First-principles data

[Tersoff (force field)] SiGe (R3m), +1% biaxial strain in the (0001) plane, other dimensions held (remark: without LO-TO splitting): highest phonon wavenumber at q = 0 (without LO–TO splitting) = 478 1/cm [expt.: Si0.5Ge0.5 (diamond-type random alloy, Fd-3m): highest zone-centre phonon 490 cm⁻¹ (film, 300 K, Raman scattering)]
[GGA-PBE] magnesium titanium oxide MgTiO3 (P4mm) (remark: without LO-TO splitting): highest phonon wavenumber at q = 0 (without LO–TO splitting) = 825 1/cm [expt.: MgTiO3 (R-3): highest zone-centre phonon 714 cm⁻¹ (powder, 293 K, Raman spectroscopy)]
[GGA-PBEsol] ordered AlAs0.5P0.5 (P-4m2), cell parameters taken from Ga2AsP (remark: without LO-TO splitting): highest phonon wavenumber at q = 0 (without LO–TO splitting) = 411 1/cm
[GGA-PBE] zinc indium scandium oxide Zn4InScO7 (P63/mmc) (remark: without LO-TO splitting): highest phonon wavenumber at q = 0 (without LO–TO splitting) = 643 1/cm